CsKInBi in R3m by PET-OMAD-S (machine-learned potential) → C44 9.75 GPa, ν_H 0.288, longitudinal acoustic velocity (polycrystalline average) 1.724 km/s, speed of sound (shear waves, polycrystal) 0.940 km/s, θ_D^el 89.57 K
C8H6N2S6 in P21/c, under 1 GPa pressure by HSE06+D3 → mean atomic volume 13 Å3/atom [lab value: C8H6N2S6 (P21/c) at ambient pressure: volume 13.60 Å³/atom (150 K, diffraction)]